Calculated properties

HISS gives the (11-20) surface of PdNiF6 (R-3) (12.3 Å film) a calculated bandgap of 3.68 eV.
HSE gives the (101) surface plane of AuZr8 (I4/mmm, tetragonal) (11.6 Å film) a calculated bandgap of 0.00 eV.
LDA predicts that an isolated sheet of Sn3S2Se4 has a calculated bandgap of 0.76 eV.
HSE12s predicts that a film, in (11-20) orientation, of InAgTi (about 9 Å thick, with Mg for the outermost Ag) has a calculated bandgap of 0.00 eV.
HSE predicts that the (110) surface plane of AgY2Se (Cmcm, orthorhombic) (3.9 Å film) has a calculated bandgap of 0.00 eV.
WC predicts that the (100) surface of YSc2N3 (Cmcm) (17.1 Å film) has a calculated bandgap of 0.65 eV.
HISS predicts that the (100) surface plane of AgLuTe2 (P-421m, tetragonal) (13.7 Å film) has a calculated bandgap of 1.79 eV.
HSE predicts that AlMnSi (I4mm, tetragonal) has a calculated bandgap of 2.07 eV.
GGA-PBEsol predicts that the (100) surface plane of MnSc2Ge2 (P4/mbm, tetragonal) (6.5 Å film) (remark: not the ground state) has a calculated bandgap of 0.00 eV.
GGA-PBEsol gives the (100) surface of Hf3NiGe2 (Pnma) (5.3 Å film) a calculated bandgap of 0.00 eV.
LDA predicts that Pb2TeSe (Pmma) has a calculated bandgap of 0.00 eV. Measurements on PbSe0.5Te0.5 (alloy, Fm-3m) find a band gap of 0.3 eV (300 K, optical gap).
r²SCAN predicts that the (010) surface plane of VCuO3 (Cm, monoclinic) (11.0 Å film) (remark: doubtful: the gap is so narrow that the bands may be crossed or inverted) has a calculated bandgap of 0.11 eV.
LDA gives ZnAu2Ca2 (P4/mbm, tetragonal) a calculated bandgap of 0.00 eV.
vdW-DF-C09 predicts that the (001) surface plane of Co5FeMn6 (Immm, orthorhombic) (11.9 Å film) has a calculated bandgap of 0.00 eV.
HSEsol gives the (001) surface of CaNiIn2 (Cmcm) (15.0 Å film) a calculated bandgap of 0.00 eV.
r²SCAN gives the (11-20) surface plane of RhNbBaO6 (P312, trigonal) (7.9 Å film) a calculated bandgap of 0.30 eV.
GGA-PBEsol gives the (001) surface plane of Mn3Si4 (I4/mmm, tetragonal) (9.2 Å film) a calculated bandgap of 0.00 eV.
r²SCAN gives the (11-20) surface plane of AlMoN2 (P3m1, trigonal) (7.5 Å film) a calculated bandgap of 0.00 eV.
LDA gives the (001) surface plane of ZrCu2Te3 (C2/m, monoclinic) (7.1 Å film) a calculated bandgap of 0.00 eV.
HSE gives the (10-10) surface plane of ordered CaCu2Si0.5Ge0.5 (P-3m1, trigonal) (10.6 Å film) a calculated bandgap of 0.00 eV.
HSE gives a film, in (100) orientation, of cobalt diselenide (about 9 Å thick) a calculated bandgap of 0.00 eV.
HSE gives the (11-20) surface plane of CsO3Br (R3m, rhombohedral) (6.4 Å film) a calculated bandgap of 6.30 eV.
HISS predicts that the (110) surface of V3W (Fm-3m) (4.3 Å film) has a calculated bandgap of 0.00 eV.
HSEsol+SOC predicts that the (11-20) surface plane of ZnAgHf (P-6m2, hexagonal) (11.3 Å film) has a calculated bandgap of 0.00 eV.